Ag2 Al2 Cu1 [#71] by PET-MAD-S 1.6 (machine-learned potential) => B0 96 GPa
(11-20)-oriented Mg1 S2 Se2 Zn3 surface [#156], 8.0 Å thin film by r2SCAN meta-GGA => E_vac − E_CBM 3.42 eV
(11-20)-oriented alpha-GeTe surface [#160], 22.9 Å thin film by HSEsol => computed bandgap 0.69 eV [experiment: bulk GeTe (R3m): optical gap 0.8 eV (crystalline, approximate absorption edge, probably Burstein-shifted above the true gap)]
Li1 P1 Se1 Te3 Zn1 [#1] by r2SCAN meta-GGA (remark: doubtful: the cells may differ in a second way, such as a distortion that only some of them made, so their differences needn't come from the stated change) => me* 0.81 m0
Se1 Te3 Ti1 Zr1 [#6] by PBE+D3(BJ) => formation energy per atom -0.89 eV atom⁻¹
Ge1 Si1 W1, (001) thin film, ~12 Å slab cut parallel to {101} of the tetragonal parent structure, with Pd occupying the outermost Ge sites by DFT-LDA => density of states within about 0.2 eV of the Fermi energy 0.693 states/eV per atom
Mo1 S3 Te1 W1, two-dimensional structure by HSE06 hybrid DFT (remark: doubtful) => VBM depth below vacuum 6.31 eV
(1 0 1)-oriented tetragonal Fe2B surface [#140], 8.0 Å thin film by DFT (PBEsol) => E_vac − EF 4.40 eV [experiment: Fe2B (I4/mcm): work function 3.3 eV]
Mo1 S4 Ta1 [#164], tantalum-site antimony (SbTa), site fraction 1/6 by PBE+D3(BJ) => cell parameter a 3.251 Å, unit-cell edge length c 24.04 Å, ⟨dNN⟩ (dopant site, 6-fold coordination) 2.621 Å, volumetric strain based on volume per atom 1.468 %
(1 0 0)-oriented O4 Si1 Ti1 surface [#65], 12.5 Å thin film by PBEsol+U (remark: doubtful: it includes the strain energy of another functional's geometry) => surface energy γ 1.03 J/m^2
L12 AgPt3 [Pm-3m] by PET-OMAD-S (machine-learned potential) => arithmetic mean of the Voigt and Reuss shear moduli 64.84 GPa, aggregate Young's modulus Y (VRH) 177.1 GPa, mixing energy relative to Pt and Ag in the Fm-3m structure 29.05 meV atom⁻¹, Poisson's ratio (Voigt–Reuss–Hill average) 0.365, longitudinal wave velocity of the polycrystalline aggregate 4.025 km s⁻¹, shear sound speed (polycrystalline) 1.854 km s⁻¹
Ge1 Si1 [#119], germanium-site sulfur (SGe) (next to 2 Ge and 2 Si), -0.8% biaxial strain in the (001) plane, 1/15 doping by PET-OMAD-S (machine-learned potential) => substitutional energy 1.12 eV
alpha-Si3N4 [#159], nitrogen-site carbon (CN) (site 2 of 4), site fraction 1/16 by HSE06+D3(BJ) (remark: doubtful: a missing or small moment may come from starting with too little spin, or none) => computed largest Eg near the Fermi energy 3.790 eV, computed energy gap between occupied and unoccupied states 0.000 eV, net μ_spin per cell 0.000 μB, largest local magnetic moment (spin contribution) 0.000 μB [experiment: undoped Si3N4 (P31c): optical gap 5.6 eV (powder, diffuse reflectance edge)]
(1 1 0)-oriented Al1 N2 Sc1 surface [#123], 10.7 Å thin film by PET-MAD-S 1.6+D3(BJ) (machine-learned potential) => surface energy γ 1.57 J/m^2
Se2 V1 [#164], neutral vanadium vacancy defect (Va_V), 24-site supercell, μ_V at the V-rich limit by optB88-vdW (remark: doubtful: it includes the strain energy of another functional's geometry) => E_form 3.01 eV
NiB [Cmcm], (100) surface, 4.3 Å film by BLYP => E_vac − EF 4.34 eV